Simulation summary

We ran DFT (PBEsol) on trigonal HfTi2VN4 in P3m1, trigonal and found that its density of states N(E) averaged over approximately E_F ± 0.2 eV is 0.498 states/eV per atom, its Hill-averaged shear modulus G_H is 151.9 GPa, its Young's modulus (Voigt–Reuss–Hill average) is 388.8 GPa, its C11 is 543.9 GPa, its C12 is 169.2 GPa and its C13 is 148.4 GPa.

When Nb2AlC in R3m is calculated with r2SCAN meta-GGA, the resistivity ρ at 300 K is 15.7 μΩ cm. In experiments on Nb2AlC (P63/mmc), the resistivity is 29.4 μΩ cm (ceramic).

We ran optB88-vdW on hexagonal NbAl in P6_3/mmc, hexagonal and found that its atomic volume is 17.5 Å³/atom.

When cubic MgPdCuGa in F-43m, cubic is calculated with WC, the density of states N(E) averaged over approximately E_F ± 0.2 eV is 0.301 states/eV per atom and the average electron speed at the Fermi level is 10.86 10⁵ m/s.

We ran r2SCAN meta-GGA on tetragonal CdSn3S4 in P4/mmm, tetragonal (lattice parameters set to CdSn3Se4 values) and found that its softest optical mode frequency at q = 0 (negative if unstable) is -154.2 cm⁻¹.

We ran PET-OMat-S (machine-learned potential) on monoclinic CaAu2P in Cm, monoclinic and found that its bulk modulus B is 73 GPa.

We ran RS-DDH on K3ScBr6 in C2/m and found that its calculated minimum vertical band gap is 6.307 eV.

When Pt2CuGa in P4/mmm is calculated with HSE06 hybrid DFT, the ΔH_f is -0.63 eV/atom.

We ran DFT (PBEsol) on CuGeBiTe in R3m and found that its elastic-constant Debye temperature T_D is 180.0 K.

When orthorhombic Cs2KNaOI2 in Immm, orthorhombic is calculated with MACE-MPA-0 (machine-learned potential), the bulk modulus B is 14 GPa.

When trigonal Sc2AlN3 in P-3m1, trigonal ((0001)-plane biaxial strain: +0.8%) is calculated with sX-LDA, the calculated minimum vertical band gap is 2.856 eV.

When τ-MnAl in P4/mmm, tetragonal (under uniaxial strain of +1% in the [100] direction, other dimensions fixed) is calculated with DFT (PBEsol), the density of states N(E) averaged over approximately E_F ± 0.2 eV is 0.543 states/eV per atom, the average electron speed at the Fermi level is 4.583 10⁵ m/s, the spin polarization ratio near the Fermi energy is -39.96 %, the largest single-site spin moment (m_max) is 2.327 μ_B, the strain energy per atom is 1.171 meV/atom and the σ (uniaxial, tension positive) is 2.978 GPa. In experiments on unstrained MnAl (τ, P4/mmm), the ordered moment is 1.94 μB (for Mn).

We ran HSE06 hybrid DFT on orthorhombic MnAlSn in Pnma, orthorhombic ((001)-plane biaxial strain: +1.6%) and found that its calculated minimum vertical band gap is 1.881 eV, its strain energy per atom is 4.427 meV/atom and its mean biaxial stress (tension positive) is 2.836 GPa.

When P2SSe2 in C2/m is calculated with HSE06+D3(BJ), the calculated bandgap energy is 0.65 eV.

When tetragonal Mg4PdAg in P4/mmm, tetragonal is calculated with N12 (remark: without LO-TO splitting), the highest-frequency Γ mode without LO–TO splitting is 285 cm⁻¹.

When orthorhombic Pt4AgTi5 in Pmmm, orthorhombic is calculated with HSE06 hybrid DFT, the density of states N(E) averaged over approximately E_F ± 0.4 eV is 0.691 states/eV per atom.

We ran r2SCAN meta-GGA on tetragonal RbKCaH4 in I4mm, tetragonal (+5.4% [001]/[100] shear strain) and found that its ε_s is 10.8.

When Ba2SiO4 in I4/mmm is calculated with TM, the ΔH_f is -2.85 eV/atom. In experiments on Ba2SiO4 (Pnma), the formation enthalpy is -2284.9 kJ/mol (298 K).

When AlB4N5 in I-4m2 is calculated with HSE06 hybrid DFT, the calculated minimum vertical band gap is 5.065 eV.

When Cs2AuCl in Cmcm (+1.2% biaxial strain in the (001) plane) is calculated with DFT (PBEsol), the strain energy per atom is 0.823 meV/atom and the mean biaxial stress (tension positive) is 0.271 GPa.

We ran r2SCAN+D3(BJ)-ATM on Ba2Sn3O8 in C2/m (+1.5% biaxial strain in the (001) plane, other dimensions held) and found that its strain energy per atom is 4.925 meV/atom and its mean biaxial stress (tension positive) is 3.159 GPa.

When α-GeTe (pressure: 0.5 GPa) is calculated with mBEEF, the atomic volume is 26.1 Å³/atom. In experiments on GeTe (Fm-3m) at ambient pressure, the volume is 26.81 Å³/atom (diffraction).

We ran r2SCAN meta-GGA on trigonal Ga5B3N6As2 in P3m1, trigonal and found that its atomic volume is 11.8 Å³/atom.

We ran r2SCAN meta-GGA on IrNi2ZnB in P4/mmm and found that its ΔH_f is -0.17 eV/atom.